P₁₅S₂ (P1̄) by HSE06 -> calculated Eg (direct) 0.88 eV
Sr₃Bi₂Al₂O₃ (R32) by HSE06 -> calculated Eg (direct) 1.95 eV, calculated band gap in the presence of spin-orbit coupling 1.44 eV
RbSrCaNF₂ (P3m1) by HSE06 -> calculated Eg (direct) 2.30 eV, calculated band gap in the presence of spin-orbit coupling 2.24 eV
GdIn₁₇SnSe₈S₉ (P3m1) by HSE06 -> calculated Eg (direct) 1.32 eV
Cu2HgSiSe3S (Cm) by HSE06 -> calculated Eg (direct) 1.08 eV, calculated band gap in the presence of spin-orbit coupling 1.04 eV
HgSb₂O₆ (P3̄1m) by HSE06 -> calculated Eg (direct) 2.97 eV, calculated band gap in the presence of spin-orbit coupling 2.10 eV
Ca14Ti13H2O39 (Pm) by r2SCAN+U -> calculated Eg (direct) 2.80 eV
In₂GaAlP₄ (I4̄) by HSE06 -> calculated Eg (direct) 2.33 eV
Al₃BC₃ (P3̄c1) by HSE06 -> calculated Eg (direct) 3.13 eV
ordered In₀.₈Ga₀.₂As (R3m) by HSE06 -> calculated Eg (direct) 0.35 eV, calculated band gap in the presence of spin-orbit coupling 0.23 eV; vs measured: In0.8Ga0.2As (alloy, zinc blende, F-43m): band gap = 0.55 eV (film, 77 K, photoluminescence)
half-Heusler ThPtSn by HSE06 -> calculated Eg (direct) 1.24 eV, calculated band gap in the presence of spin-orbit coupling 0.95 eV
CuZr2N3 (R-3m) by HSE06 -> calculated Eg (direct) 2.55 eV, calculated band gap in the presence of spin-orbit coupling 2.35 eV
Li2PtS2 (Cmc21) by HSE06 -> calculated Eg (direct) 2.66 eV, calculated band gap in the presence of spin-orbit coupling 2.00 eV
BaSrPt₂O₆ (P2₁/m) by HSE06 -> calculated Eg (direct) 3.74 eV
MgGaOSCl (P3̄m1) by HSE06 -> calculated Eg (direct) 4.08 eV
BaAl₂Se₄ (I4̄) by HSE06 -> calculated Eg (direct) 3.95 eV, calculated band gap in the presence of spin-orbit coupling 3.83 eV
Mg₃Al₂Si₃O₁₂ garnet by HSE06 -> calculated Eg (direct) 7.13 eV; vs measured: band gap = 8.7 eV (pyrope, 300 K, normal-incidence specular reflectance)
Sn2TeI2 (Pnma) by HSE06 -> calculated Eg (direct) 1.65 eV
AgGaGe2O6 (C2/c) by HSE06 -> calculated Eg (direct) 3.27 eV, calculated band gap in the presence of spin-orbit coupling 3.10 eV
InAlI4 (I-4) by HSE06 -> calculated Eg (direct) 3.97 eV, calculated band gap in the presence of spin-orbit coupling 3.66 eV, density ρ 3.49 g/cc, energy above the convex hull of competing phases 27 meV/atom
MgGa2GeP4 (Pc) by HSE06 -> calculated Eg (direct) 1.75 eV, calculated band gap in the presence of spin-orbit coupling 1.70 eV
SrCdPF (P4/nmm) by HSE06 -> calculated Eg (direct) 2.08 eV, calculated band gap in the presence of spin-orbit coupling 2.06 eV
RaBa(O2)2 (C2/m) by HSE06 -> calculated Eg (direct) 3.97 eV
BiSbO₃(SeO₄) (P3̄) by HSE06 -> calculated Eg (direct) 4.06 eV, calculated band gap in the presence of spin-orbit coupling 3.74 eV
RbBa₂PCl₂ (P3̄m1) by HSE06 -> calculated Eg (direct) 2.11 eV, calculated band gap in the presence of spin-orbit coupling 2.10 eV
ThZrO₄ (Fd3̄m) by HSE06 -> calculated Eg (direct) 5.06 eV
TiWMn₂Fe₂Si₂ (I4̄2d) by HSE06 -> calculated Eg (direct) 0.69 eV, calculated band gap in the presence of spin-orbit coupling 0.63 eV
AgCu₂VO₄ (C2/c) by HSE06 -> calculated Eg (direct) 1.88 eV, calculated band gap in the presence of spin-orbit coupling 1.84 eV
La4PdO7 (C2/m) by HSE06 -> calculated Eg (direct) 2.57 eV, density ρ 6.96 g/cc, energy above the convex hull of competing phases 12 meV/atom
double perovskite Ca₂AlNbO₆ by HSE06 -> calculated Eg (direct) 5.25 eV, calculated band gap in the presence of spin-orbit coupling 5.17 eV, density ρ 4.46 g/cc, energy above the convex hull of competing phases -12 meV/atom
GdInO₃ (P6₃cm) by HSE06 -> calculated Eg (direct) 3.67 eV, calculated band gap in the presence of spin-orbit coupling 3.42 eV
PbO (P4/nmm) by HSE06 -> calculated Eg (direct) 2.81 eV, density ρ 8.30 g/cc; vs measured: smallest direct gap = 2.84 eV (300 K, optical absorption), density = 9.334 g/cm³ (litharge, 300 K, X-ray cell volume)